Computed values

- YS2 (yttrium disulfide) (Immm): r2SCAN meta-GGA density 3.73 g/cm³, energy above competing phases 30 meV/atom, cohesive energy 5.31 eV/atom [observed: YS2 (phase not stated): density 4.35 g/cm³ (x-ray)]
- wurtzite-stannite copper cadmium germanium sulfide (Pmn2_1): r²SCAN+rVV10 calculated least direct gap 0.83 eV [observed: band gap 2.05 eV (orthorhombic wurtzite-like, quoted from earlier experiment)]